compound & space group & system & functional & remark & result & lab value \\
\hline
La3Cu4Al4 & I-43m & - & PBEsol & - & ρ_calc 5.913 g/cm³; avg. NN distance rNN 2.576 Å; a-axis lattice constant 7.591 Å; ⟨d⟩ from the Al site to its 4 NNs 2.516 Å & - \\
MnRuSi4 & #123 & - & PBEsol & - & enthalpy of formation -0.46 eV/atom & - \\
Cu2ScAlSe4 & Aem2 & - & PBEsol & doubtful: the gap is so narrow that the bands may be inverted & effective mass of electrons 0.23 m0 & - \\
Pb2TiO4 & #139 & - & HSE06 & - & a-axis lattice constant 3.896 Å; c-axis length 12.88 Å; ρ_calc 8.941 g/cm³; avg. NN distance rNN 2.128 Å; shortest center-to-vertex distance in the O coordination polyhedron 1.948 Å; d_max from O to its first coordination shell 1.979 Å & - \\
NaSnBr3 (sodium tin bromide) & #1 & Cm ordered phase, 14% dissimilar pairs & rev-vdW-DF2 & - & cell volume per atom 30.4 Å3/atom & - \\
MgIn5O8 & F-43m & - & r²SCAN & - & a-axis lattice constant 9.128 Å; ρ_calc 6.344 g/cm³; avg. NN distance rNN 2.136 Å & - \\
MgYCu2 & #194 & under an applied pressure of 20 GPa & r²SCAN & - & a-axis lattice constant 4.251 Å; c-axis length 7.895 Å; ρ_calc 6.459 g/cm³; avg. NN distance rNN 2.581 Å; shortest center-to-vertex distance in the Mg coordination polyhedron 2.552 Å; d_max from Mg to its first coordination shell 2.552 Å & - \\
CsHgGaF6 & P312 & - & PBEsol & - & effective mass of electrons 0.73 m0 & - \\
Co4Pt3Ni & Immm & - & r2SCAN-L & - & calculated VBM–CBM gap 0.00 eV & - \\
Sr2Ca3Pt2 & #12 & - & PBEsol & without LO-TO splitting & maximum zone-center phonon frequency (no LO-TO splitting) 216 cm-1 & - \\
CuNi2IO6 & #146 & - & r²SCAN & doubtful & G_VRH 36.33 GPa; Hill-averaged Young's modulus 101.4 GPa; elastic modulus C11 255.0 GPa; elastic modulus C12 145.1 GPa; elastic modulus C13 110.2 GPa; elastic modulus C33 228.8 GPa & - \\
BSc3N4 & Imm2 & - & GAM & - & directional harmonic mean hole mass ⟨1/mh*⟩⁻¹ 0.909 m0 & - \\
PdSn3 & #64 & under biaxial strain of +1% in the (100) plane & PBEsol & doubtful & energy difference ΔE with respect to the unstrained lattice 1.997 meV atom⁻¹ & - \\
hexagonal close-packed aluminum & - & ε_[0001] = +1.6%, uniaxial & PBEsol & doubtful: the k-mesh, or the interpolation on it, may be too coarse & cell volume per atom 16.5 Å3/atom & unstrained Al (Fm-3m): volume = 16.60 Å³/atom (diffraction) \\
Mg2Pt4B & #65 & under an applied pressure of 3 GPa & HSE06 & - & DOS within ~0.2 eV of EF 0.223 states/eV per atom & - \\
Sc3RuIr2In3 & #189 & - & PET-OMAD-S (machine-learned potential) & without LO-TO splitting & maximum zone-center phonon frequency (no LO-TO splitting) 244 cm-1 & - \\